First-principles data

HfRh [Pm-3m]
functional: revTPSS
net spin moment: 0.00 μB per atom

aluminium arsenide
functional: B3LYP
mean atomic volume: 23.6 A^3/atom
experimental value: volume = 22.67 Å³/atom (diffraction)

Tl4Nb2S11 [P-1, #2]
functional: vdW-DF3-opt2
formation energy: -0.60 eV per atom

mercury thioindate [Fd-3m, #227]
functional: SCAN
theoretical energy gap: 0.83 eV
experimental value: band gap = 1.64 eV (300 K, optical transmission)

germanium
functional: AM05
longitudinal sound speed: 5.01 km s⁻¹
transverse sound velocity: 3.07 km s⁻¹
Debye temperature: 353 K
experimental value: longitudinal speed of sound = 5.41 km/s, transverse speed of sound = 3.18 km/s (298 K, quasi-isotropic), Debye temperature = 374 K (pure)

Ga2SnGeS6 [Fdd2], on the r2SCAN+rVV10 structure
functional: r²SCANh
theoretical smallest valence-to-conduction band separation at the same k-point: 2.14 eV

NaCl-type potassium bromide
functional: PBEsol, at 300 K with vibrations, on the crystal relaxed again in that
mean atomic volume: 36.5 A^3/atom
experimental value: volume = 35.94 Å³/atom (diffraction)

Heusler Pd2HfAl [Fm-3m]
functional: RPBE
formation energy: -0.79 eV per atom

Na7Co2O6 [C2/c]
functional: HSE
formation energy: -1.38 eV per atom

PGO [P3, #143]
functional: RPBE
elastic tensor component C33: 44.2 GPa
elastic tensor component C44: 13.4 GPa
elastic tensor component C66: 16.0 GPa
experimental value: C33 = 93 GPa (298 K, ultrasonic pulse superposition), C44 = 22.3 GPa (298 K, ultrasonic), C66 = 21.3 GPa (298 K, ultrasonic pulse superposition)

K3Nb2AsSe11 [Cc, #9]
functional: rev-vdW-DF2
formation energy: -0.73 eV per atom

Na2Ga2GeS6 [Fdd2, #43]
functional: vdW-DF3-opt2
formation energy: -0.84 eV per atom

inverse spinel diiron nickel tetraoxide [Imma, #74]
functional: r²SCANh
net spin moment: 0.29 μB per atom
experimental value: NiFe2O4 (inverse spinel, Fd-3m): saturation moment per atom = 0.314 μB (0 K)

dicopper tin trisulfide [Cc, #9]
functional: GGA-PBE
mean atomic volume: 20.6 A^3/atom
experimental value: volume = 20.11 Å³/atom (diffraction)

LaOs4Sb12 [Im-3]
functional: vdW-DF3-opt2
net spin moment: 0.00 μB per atom

monoclinic double perovskite Sr2InNbO6
functional: GGA-PBEsol
remark: of the electrons alone, at long wavelengths
optical index n: 2.18
birefringence: 0.0110

C-type scandium(III) oxide
functional: rev-vdW-DF2
theoretical smallest valence-to-conduction band separation at the same k-point: 3.87 eV
experimental value: band gap = 6.0 eV (approximate)

RhGa3 [P42/mnm]
functional: HSE
mean atomic volume: 17.3 A^3/atom
experimental value: RhGa3 (Cmc21): volume = 15.56 Å³/atom (diffraction)

rock salt gadolinium(III) nitride
functional: HSE06+D3
theoretical energy gap: 0.00 eV
experimental value: GdN (Fm-3m): band gap = 0.95 eV (film, 95 nm, optical absorption)

AgBiP2S6 [P-1, #2]
functional: revPBE+D3
formation energy: -0.33 eV per atom

xenotime holmium(III) phosphate
functional: BLYP
mean atomic volume: 12.4 A^3/atom
experimental value: volume = 11.86 Å³/atom (diffraction)

La3Ni [Pnma, #62]
functional: revPBE
a: 7.249 Å
b-axis lattice constant: 10.360 Å
cell parameter along the c axis: 6.682 Å

Ag2VI3O11 [Pbca, #61]
functional: revPBE+D3
formation energy: -0.60 eV per atom

zinc blende copper monobromide
functional: MS2
formation energy: -0.10 eV per atom
experimental value: formation enthalpy = -104.6 kJ/mol, or -0.5421 eV/atom (298 K)